First-principles data

When an ultrathin sheet of InBi2SbTe6 in Cm (2 layers) is calculated with PBE+D3 (remark: doubtful), the electron affinity is 4.46 eV.

As measured, Cu (Fm-3m) has a volume of 11.81 Å³/atom (diffraction). When fcc copper is calculated with LDA, the volume is 11.1 Å³ per atom.